Calculated properties

Q: What does HSE06@PBE give for a two-dimensional structure of 2H epsilon-GaSe (3 layers)?
A: The ionisation energy is 5.67 eV.
In experiments on GaSe (P-6m2), the ionisation energy is 5.4 eV (ultraviolet photoemission in ultrahigh vacuum).

Task: estimate the LDA result for a Ge-for-Al substitution (Ge_Al) in AlBi2FeO6 (R3, No. 146) (1 in 4).
Answer: total magnetic moment per cell 19 Bohr magnetons and maximum local spin moment 3.838 Bohr magnetons

Task: estimate the revPBE result for a Zn-for-Co substitution (Zn_Co) in epsilon-CoSi (1 in 16) (remark: doubtful: it includes the strain energy of another functional's geometry).
Answer: substitution energy 2.28 eV

Q: What does PBE give for a two-dimensional structure of NbTe4W (Pmn21, No. 31) (1 layer)?
A: The vacuum work function is 4.61 eV.

Q: What does PBEsol give for ordered Sr0.5Ca1.5AsH (Fmmm, No. 69)?
A: The heat of formation is -0.89 eV per atom.

Task: estimate the PW91 result for ordered Zr0.5Ti0.5N (P4/mmm, No. 123).
Answer: N(E) within ~0.4 eV of E_F 0.396 states/eV per atom

Task: estimate the CHGNet 0.3.0 (machine-learned potential) result for a β-Cl4Th(1 1 0) slab (17.9 Å film).
Answer: specific surface energy 0.15 J m-2

Q: What does LDA give for Mo2N4TaW (P3m1, No. 156)?
A: The N(E) within ~0.4 eV of E_F is 0.342 states/eV per atom.

Q: What does MACE-MPA-0 (machine-learned potential) give for the (010) surface of TaNbAsP (Imm2) (6.8 Å film)?
A: The specific surface energy is 2.10 J m-2.

Task: estimate the PBE result for a two-dimensional structure of ReSTe (P63mc, No. 186) (3 layers).
Answer: N(E) within ~0.2 eV of E_F 0.808 states/eV per atom

Task: estimate the LAK result for As substituting for C in Li2Fe2CS (P4mm) (1 in 4) (remark: doubtful).
Answer: N(E) within ~0.4 eV of E_F 0.352 states/eV per atom

Task: estimate the PBE result for an ordered Sc0.5In0.5N(11-20) slab (R-3m, No. 166) (8.2 Å film).
Answer: specific surface energy 1.97 J m-2

Q: What does HSE06@PBE give for an ordered NaCl0.6Br0.4(1 0 0) slab (C2/m, No. 12) (9.1 Å film)?
A: The electron affinity (EA) is 1.75 eV.

Q: What does LAK give for BaKNaO4Sn (P-1, No. 2) (remark: doubtful: it includes the strain energy of another functional's geometry)?
A: The heat of formation is -2.01 eV per atom.

Q: What does PBEsol give for PdRu3 (Pm-3m, No. 221)?
A: The average volume per atom is 13.6 Å³ per atom.

Q: What does PBEsol give for the (110) surface of TaTiC2 (P4/mmm) (4.4 Å film)?
A: The vacuum work function is 3.61 eV.

Q: What does r²SCAN give for GeSiTa (Cm, No. 8)?
A: The average volume per atom is 15.3 Å³ per atom.

Q: What does PBEsol+D3(BJ) give for a sheet of InSe (R3m) (2 layers)?
A: The electron affinity (EA) is 4.44 eV.
As measured, InSe (layered, R3m) has an electron affinity of 4.45 eV (few layers).

Q: What does r²SCAN give for a neutral Sn vacancy defect (v_Sn) in ordered Sn0.125Si0.375Ge0.5 (Cm, No. 8) (32-atom cell, from the pure elements) (remark: doubtful: it includes the strain energy of another functional's geometry)?
A: The defect formation enthalpy ΔH_f is 2.63 eV.

Task: estimate the r²SCAN result for AgGeLi2 (R-3m, No. 166).
Answer: average volume per atom 15.2 Å³ per atom
In the lab, it shows a volume of 15.20 Å³/atom (150 K, diffraction).

Q: What does PBE+D3(BJ) give for an As-for-S substitution (As_S) (next to 1 Ti and 2 Zr) in ordered Zr0.5Ti0.5SSe (Pm, No. 6) (1 in 8)?
A: The substitution energy is 2.22 eV.

Q: What does SevenNet-0 (machine-learned potential) give for Ti3Co2NiSi2Ge (Pm)?
A: The average volume per atom is 13.3 Å³ per atom.

Task: estimate the PBEsol result for Cd5In3 (P3m1, No. 156).
Answer: N(E) within ~0.4 eV of E_F 0.386 states/eV per atom

Q: What does AM05 give for a Hg-for-Cd substitution (Hg_Cd) in D019 Mg0.25Cd0.75 (P63/mmc, No. 194) (1 in 18) (remark: doubtful)?
A: The N(E) within ~0.4 eV of E_F is 0.287 states/eV per atom.

Task: estimate the PBEsol result for O2Ru (P42/mnm, No. 136).
Answer: a-axis length 4.466 Å and unit cell dimension c 3.095 Å
Measurements on it find a = 4.51, c = 3.11 Å (tetragonal).

Q: What does rev-vdW-DF2 give for a two-dimensional structure of alpha-GeS (2 layers)?
A: The cleavage energy E_cl is 0.53 J m-2.

Q: What does LDA give for an ordered AlP0.25As0.25Sb0.5(0 1 0) slab (Cm, No. 8) (10.4 Å film)?
A: The ionisation energy is 5.05 eV.

Q: What does LDA give for a two-dimensional structure of ordered W0.5Mo0.5Te2 (C2/m, No. 12) (1 layer)?
A: The ionisation energy is 5.07 eV.

Q: What does r²SCAN give for TiNbRu4Al2 (P4/mmm)?
A: The a-axis length is 4.317 Å and the unit cell dimension c is 6.106 Å.

Task: estimate the PBE+rVV10L result for a (100)-oriented film of CoNi3Pt2 (about 13 Å thick (on the ordered crystal's own axes), with Pd for the outermost Pt).
Answer: N(E) within ~0.2 eV of E_F 1.399 states/eV per atom, spin polarization P close to the Fermi level -73.16 % and maximum local spin moment 1.951 Bohr magnetons

Task: estimate the PET-OMAD-S (machine-learned potential) result for Ge substituting for As in SrPd2As2 (I4/mmm) (1 in 10).
Answer: substitution energy -0.03 eV

Q: What does r2SCAN+rVV10 give for Ti2Sn2MoSe10 (C2)?
A: The average volume per atom is 23.7 Å³ per atom.